Simulation summary

Within DFT (r2SCAN), Co2Ni4Cu (space group R-3m) (remark: the magnetic order is undecided) is found to have a max. atomic moment of 2.00 μB, a Js of 1.01 T, an absolute value of the spin polarization at EF of 69 % and a magnetic energy difference ΔE = E_other − EFM (lowest-energy other order) of 1 meV per magnetic atom.
HgZnSeS (space group R3m) was studied in HSE06+D3, where its calculated band-gap energy equals 1.28 eV.
Within Meep, on r2SCAN with the gap of HSE06, G-La2Si2O7 (space group P21/c) is found to have a metalens zone efficiency at 365 nm of 34.9 %.
Within r2SCAN+U, the (210) surface plane of LiCaP (space group Pnma) is found to have a specific surface energy of 0.85 J m⁻².
4H-ZnS was studied in DFT (r2SCAN), where its calculated Kane energy at the minimum direct band gap equals 7.21 eV.
L12 ScGa3 (space group Pm-3m) was studied in DFT (r2SCAN), where its volume equals 16.9 A^3/atom. Measurements on it find a volume of 17.17 Å³/atom (diffraction).
Within DFT (r2SCAN), CaPbTe2 (space group I4_1/amd) is found to have a volume of 33.9 A^3/atom.
BaAu2SiSe4 (space group I222) was studied in r2SCAN+rVV10, where its minimum optical phonon frequency at q = 0 equals 28 cm-1, its top of the phonon spectrum at Γ with the LO–TO correction applied equals 421 cm-1 and its maximum principal static relative permittivity equals 14.6.
Within DFT (r2SCAN), the (001) surface of Ti5GeSi2 (space group I4/mcm) is found to have a vacuum work function of 4.39 eV.
Li3VS4 (space group P-43m) was studied in hybrid DFT (HSE06), where its calculated band-gap energy equals 3.00 eV.
Within DFT (r2SCAN), orthorhombic In2Mo3O12 is found to have a calculated density of 3.74 g/cc, a decomposition energy (negative if stable) of -38 meV per atom and a cohesive energy of 5.32 eV/atom.
Within evGW0, triclinic CaGe2O5 is found to have a calculated band-gap energy of 5.80 eV.
orthorhombic CaZrO3 (space group Pnma) was studied in DFT (r2SCAN), where its r2SCAN-BTE κl ∥ a at room temperature equals 3.96 W/(m·K), its lattice thermal cond. κ_latt ∥ b (T = 300 K, r2SCAN, Boltzmann eq.) equals 4.65 W/(m·K), its r2SCAN BTE lattice thermal conductivity along c at room temperature equals 4.43 W/(m·K), its phonon MFP at 50% of cumulative κL at room temperature from the Boltzmann transport equation with r2SCAN equals 24.0 nm, its mean κ_lat at room temperature with no phonon–isotope scattering (r2SCAN phonon BTE) equals 4.38 W/(m·K) and its proportion of heat-carrying phonon scattering due to four-phonon interactions in an r2SCAN BTE calculation at room temperature equals 15.0 %. In the lab, it shows a thermal conductivity of 4.6 W/(m K) (commercial dielectric ceramic grade).
LiPr2OsO6 (space group P21/c) was studied in hybrid DFT (HSE06) (remark: 4f levels left out), where its calculated direct band gap equals 2.41 eV.
BiSe2 (space group C2/m) was studied in r2SCAN+rVV10, where its volume equals 27.9 A^3/atom.
The (010) surface plane of CaGa (space group Cmcm) was studied in r2SCAN+rVV10, where its specific surface energy equals 0.63 J m⁻².
SrGeSe2 (space group Pmc21) was studied in AMSET without the carriers' screening of phonons (r2SCAN's bands fitted to HSE06's, with spin-orbit coupling), where its POP share of the total electron scattering rate at room temperature (pure crystal) equals 97 %, its best-to-worst-axis S²σ ratio at room temperature from AMSET, at the electron concentration that maximizes the best-axis S²σ equals 2.7, its maximum n-type power factor along the best axis at room temperature (AMSET) equals 4.7 μW/(cm K²), its n-type electrical conductivity from AMSET at a carrier density of 10¹⁹ cm⁻³ and T = 300 K equals 85 S/cm and its AMSET-calculated mobility at room temperature for an electron concentration of 10¹⁹ cm⁻³ equals 53 cm²/(V s).
Within DFT (r2SCAN), Pd4GaSn (space group Pnma) is found to have a magnetic moment per atom of 0.00 μB per atom.
Within DFT (r2SCAN), Ba3Sc2F12 (space group P4/mbm) (gap: HSE06, wavelength: 589, thickness: 500) is found to have a calculated Kane energy at the minimum direct band gap of 0.00 eV.
Within r2SCAN+U+rVV10, MoBr3 (space group P6_3/mcm) (remark: without scattering by spins) is found to have an a-axis lattice thermal conductivity κ_lat at room temperature (r2SCAN+U, phonon BTE) of 0.56 W/(m·K), a b-axis lattice thermal conductivity κl at room temperature from Boltzmann transport theory at the r²SCAN+U level of 0.56 W/(m·K), a c-axis lattice thermal conductivity at room temperature from the Boltzmann transport equation with r2SCAN+U of 10.84 W/(m·K), a directionally averaged isotopically pure lattice thermal conductivity κ_lat at room temperature from the Boltzmann transport equation with r²SCAN+U of 4.21 W/(m·K) and a maximum directional κL at room temperature from the r2SCAN+U phonon Boltzmann transport equation of 10.84 W/(m·K).
LiGaGeO4 (space group Imma) was studied in hybrid DFT (HSE06), where its calculated direct band gap equals 5.43 eV, its calculated fundamental gap including spin–orbit effects equals 5.38 eV, its calculated density equals 5.15 g/cc and its decomposition energy (negative if stable) equals 34 meV per atom.
Within hybrid DFT (HSE06), CdAl4Sb4S (space group Cm) is found to have a calculated direct band gap of 1.84 eV, a calculated fundamental gap including spin–orbit effects of 1.70 eV, a calculated density of 4.32 g/cc and a decomposition energy (negative if stable) of 12 meV per atom.
Within r2SCAN+rVV10, Reuss's bound at 300 K, SnSe3 (space group P21/m) is found to have a BR (300 K, r2SCAN) of 17.5 GPa.
Within DFT (PBEsol), Zr4CN (space group Imma) is found to have a calculated density of 6.61 g/cc, a decomposition energy (negative if stable) of 37 meV per atom and a N(EF) of 0.65 per eV per atom.